Computed values

InV₄SiC₂ (P-6m2)
functional: PBEsol
calculated E_g: 0.00 eV

BaNiF₆ (barium hexafluoronickelate(IV)) (R-3m), +2% strain along the [1-100] axis, no transverse cell relaxation
functional: HSE06
calculated E_g: 3.90 eV

CsPSSe₂ (Immm)
functional: HSE06
calculated E_g: 2.40 eV

SnSiO₄ (Cmmm), -1.5% (001) biaxial strain
functional: DD-r²SCANH
calculated E_g: 5.68 eV

Cd3HgTe4 (R3m), +0.75% uniaxial strain along [1-100]
functional: HSE06
calculated E_g: 0.89 eV
measured: Cd0.75Hg0.25Te (alloy, F-43m): optical gap = 1.15 eV (film, electrodeposited as x = 0.72, annealed at 300 C with Hg loss, optical absorption)

Pt₄S₂Se₅Te (P3m1), +1.5% biaxial strain in (0001), no Poisson relaxation
functional: HSE06+D3(BJ)
remark: doubtful: it relaxed to a cell whose proportions differ from the given one's by over 8%
calculated E_g: 0.00 eV

Sc₃Te₂Se (P-3m1), -4.5% strain applied along the [0001] axis
functional: sX-LDA
calculated E_g: 0.00 eV

Ba₃V₂O₈ (barium orthovanadate) (R-3m), +1.5% strain along the [1-100] axis, no transverse cell relaxation
functional: PBE0
calculated E_g: 6.13 eV
measured: unstrained Ba3V2O8 (R-3m): band gap = 3.8 eV (powder, diffuse reflectance)

In₃ZrHfMg (I4/mmm)
functional: r2SCAN
calculated E_g: 0.00 eV

Mo₄Ta (I4/mmm)
functional: HSE06
calculated E_g: 0.00 eV

ScBa₂AsS₃O₃ (Fmm2)
functional: r²SCAN50
calculated E_g: 4.75 eV

Bi4SSeTe4 (Cm)
functional: HSE06+D3(BJ)
calculated E_g: 1.16 eV